SevenNet-l3i5 (machine-learned potential) gives a neutral vacant Ca site in ZnPd₃Ca₂ [R3̄m] (24-atom cell, from the pure elements) a formation energy E_f of 1.36 eV.
r2SCAN meta-GGA gives ZnPtSc [P31m] a unit-cell edge length a of 7.019 Å and a lattice parameter c of 3.643 Å.
DFT (PBEsol) gives a neutral vacant Mg site (site 4 of 4) in CdMg₄Te₅ [Cm] (30-atom cell) a calculated largest gap near EF of 1.517 eV and a calculated occupied-unoccupied gap of 0.000 eV.
HISS gives the (100) surface of ZrTiCu [P4/nmm] (4.6 Å film) a calculated bandgap energy of 0.00 eV.
HSE06+D3(BJ) gives a two-dimensional structure of MoTaS₂Se₂ [P2/m] (1 layer) (remark: doubtful) a workfunction of 6.04 eV.
r2SCAN meta-GGA predicts that a substitutional Bi impurity at the Sc site (next to 3 Se) in Co₂Sc₇Se₂ [Imm2] (1 in 21) has a substitution energy of 0.76 eV.
r2SCAN meta-GGA gives the (100) surface of LiSrBi [Pnma] (4.0 Å film) an ionization energy of 2.77 eV.
vdW-DF2 predicts that Al₅Zn₂Ba [Immm] (remark: doubtful: it includes the strain energy of another functional's geometry) has a formation energy from the elements of -0.18 eV atom⁻¹.
TM predicts that Ce₂Si₇ [Cmmm] (remark: doubtful: it includes the strain energy of another functional's geometry) has a formation energy from the elements of -0.52 eV atom⁻¹.
DFT-LDA predicts that the (11-20) surface of BaSbAs [P3m1] (7.2 Å film) (remark: doubtful: it includes the strain energy of another functional's geometry) has a γ_surf of 0.47 J/m^2.
HSE06 hybrid DFT predicts that the (001) surface plane of TaZrSi [I4/mmm] (14.6 Å film) has a calculated bandgap energy of 0.00 eV.
HSE06+D3 gives a sheet of Ga2TeS [P-3m1] (2 layers) an ionization energy of 5.72 eV.
Experimentally, In2SrO4 (Pnma) has a volume of 13.10 Å³/atom (diffraction). r2SCAN meta-GGA gives In₂SrO₄ [Fd3̄m] an average volume per atom of 15.2 A^3/atom.
HSE06 hybrid DFT predicts that the (100) surface plane of Rb₂Cs₂OAt₂ [I4/mmm] (11.3 Å film) has an EA of 1.67 eV.
r2SCAN meta-GGA predicts that a neutral Br vacancy (next to 1 In and 5 K) in K3InBr4 [I4/mmm] (32-atom cell) has a total spin magnetic moment of the cell of 1 Bohr magnetons and a maximum atom-resolved spin moment of 0.263 Bohr magnetons.
DFT (PBEsol) gives a substitutional Sn impurity at the Si site in ZnSiO₃ [Ibam] (8.33% Sn) a calculated largest gap near EF of 2.999 eV and a calculated occupied-unoccupied gap of 2.999 eV.